{"compound": "KP2BiSe6", "space_group": "P21", "system": "neutral Se-on-Bi antisite, 40-atom cell", "method": "MS1", "computed widest gap near the Fermi level [eV]": 1.239, "computed gap between filled and empty levels [eV]": 0.572}
{"compound": "stannite Cu2CdSnSe4", "space_group": "I-42m", "method": "HSE", "remark": "doubtful", "computed widest gap near the Fermi level [eV]": 0.681, "lab value": "band gap 0.96 eV"}
{"compound": "pyrite-type PtN2", "system": "Hf substituting for Pt (Hf_Pt), 1/8 substitution", "method": "GGA-PBEsol", "computed widest gap near the Fermi level [eV]": 0.683, "computed gap between filled and empty levels [eV]": 0.683}
{"compound": "Gd2Ge2O7", "space_group": "P1", "system": "neutral Gd monovacancy (V_Gd) (site 1 of 4), 44 atoms/cell", "method": "GGA-PBEsol", "computed widest gap near the Fermi level [eV]": 2.463, "computed gap between filled and empty levels [eV]": 0.000}
{"compound": "Zn4B6O13", "space_group": "I-43m", "method": "N12", "computed widest gap near the Fermi level [eV]": 3.932, "computed gap between filled and empty levels [eV]": 3.932, "lab value": "band gap 5.71 eV (UV cutoff edge in transmission)"}
{"compound": "La3CuSnS7", "space_group": "P63", "system": "As substituting for S (site 3 of 3), 1 in 28", "method": "DFT-LDA", "computed widest gap near the Fermi level [eV]": 1.248, "computed gap between filled and empty levels [eV]": 0.113}
{"compound": "YAuO2", "space_group": "P63/mmc", "system": "neutral O monovacancy (V_O), 32 atoms/cell", "method": "r²SCAN", "computed widest gap near the Fermi level [eV]": 2.869, "computed gap between filled and empty levels [eV]": 2.869}
{"compound": "Ga6AlN7", "space_group": "Cm", "method": "HISS", "computed widest gap near the Fermi level [eV]": 4.172, "computed gap between filled and empty levels [eV]": 4.172}
{"compound": "ordered Si0.5Ge0.5", "space_group": "Imm2", "method": "optB86b-vdW", "computed widest gap near the Fermi level [eV]": 0.461, "computed gap between filled and empty levels [eV]": 0.461, "lab value": "Si0.5Ge0.5 (alloy, amorphous): optical gap 1.43 eV (film, hydrogenated a-Si,Ge:H, about 50 at.% Ge, magnetron sputtered, Tauc plot)"}
{"compound": "Pb3O4", "space_group": "P42/mbc", "method": "DD-RSH-CAM", "computed widest gap near the Fermi level [eV]": 2.543, "computed gap between filled and empty levels [eV]": 2.543, "lab value": "band gap 2.1 eV (diffuse reflectance spectroscopy)"}
{"compound": "ferroelectric LiTaO3", "space_group": "R3c", "method": "HSE", "computed widest gap near the Fermi level [eV]": 5.423, "computed gap between filled and empty levels [eV]": 5.423, "lab value": "band gap 4.64 eV (optical absorption edge)"}
{"compound": "Ca7Mg2SN5", "space_group": "P1", "system": "long dopant–dopant distance", "method": "HSE", "computed widest gap near the Fermi level [eV]": 1.307, "computed gap between filled and empty levels [eV]": 0.879}
{"compound": "Mg2Cd2Zn3O7", "space_group": "R3m", "method": "HSE", "computed widest gap near the Fermi level [eV]": 1.768, "computed gap between filled and empty levels [eV]": 1.768}
{"compound": "InGa2P3", "space_group": "P3m1", "method": "MS1", "computed widest gap near the Fermi level [eV]": 1.373, "computed gap between filled and empty levels [eV]": 1.373}
{"compound": "Cu2TeBr6", "space_group": "R-3", "system": "neutral Cu monovacancy (V_Cu), 36 atoms/cell", "method": "DD-PBE0", "computed widest gap near the Fermi level [eV]": 1.767, "net spin moment of the cell [μB]": 1, "largest spin moment on one atom [μB]": 0.307}
{"compound": "K2CuNbS4", "space_group": "Fddd", "system": "Pb substituting for Cu (Pb_Cu), 1/4 substitution", "method": "HISS", "computed widest gap near the Fermi level [eV]": 1.595, "computed gap between filled and empty levels [eV]": 1.093, "net spin moment of the cell [μB]": 1, "largest spin moment on one atom [μB]": 0.214}
{"compound": "ZnInF5", "space_group": "C2/c", "system": "neutral In monovacancy (V_In), 28 atoms/cell", "method": "PBEsol0", "computed widest gap near the Fermi level [eV]": 4.502, "computed gap between filled and empty levels [eV]": 1.428, "net spin moment of the cell [μB]": 1, "largest spin moment on one atom [μB]": 0.603}
{"compound": "Cd2BiAsO6", "space_group": "Cmc21", "system": "neutral native Cd interstitial (Cd_i), 40 atoms/cell", "method": "GGA-PBEsol", "computed widest gap near the Fermi level [eV]": 1.194, "computed gap between filled and empty levels [eV]": 0.647}
{"compound": "Bi2O2Se", "space_group": "I4/mmm", "system": "Ga substituting for Bi (Ga_Bi), 1/10 substitution", "method": "SCAN0", "computed widest gap near the Fermi level [eV]": 2.041, "computed gap between filled and empty levels [eV]": 2.041}
{"compound": "Ni2Mo3O8", "space_group": "P63mc", "system": "neutral Mo monovacancy (V_Mo), 26 atoms/cell", "method": "PBEsol0", "computed widest gap near the Fermi level [eV]": 2.411, "computed gap between filled and empty levels [eV]": 2.411, "net spin moment of the cell [μB]": 8, "largest spin moment on one atom [μB]": 1.738, "lab value": "undoped Ni2Mo3O8 (polar hexagonal A2Mo3O8 (kamiokite type), P63mc): band gap 1.7 eV (single crystal, optical transmittance)"}
{"compound": "tetragonal SrTiO3", "space_group": "I4/mcm", "method": "DD-PBE0", "computed widest gap near the Fermi level [eV]": 3.453, "computed gap between filled and empty levels [eV]": 3.453, "lab value": "band gap 3.26 eV (perovskite, single crystal, 3 K, optical absorption)"}
{"compound": "Ga4Al3P3As4", "space_group": "Cm", "system": "Be substituting for Al (Be_Al) (next to 2 As and 2 P), 1/6 substitution", "method": "r2SCAN+D4", "computed widest gap near the Fermi level [eV]": 1.561, "computed gap between filled and empty levels [eV]": 0.000}
{"compound": "ilmenite-type ZnGeO3", "space_group": "R-3", "system": "Ta substituting for Zn (Ta_Zn), with 25% tantalum", "method": "mTASK", "computed widest gap near the Fermi level [eV]": 1.514, "computed gap between filled and empty levels [eV]": 0.000}
{"compound": "BaAl4O7", "space_group": "Pmn21", "system": "Ga substituting for Al (site 2 of 2), 12.5% Ga", "method": "GW (G0W0@r2SCAN)", "computed widest gap near the Fermi level [eV]": 6.747, "computed gap between filled and empty levels [eV]": 6.747}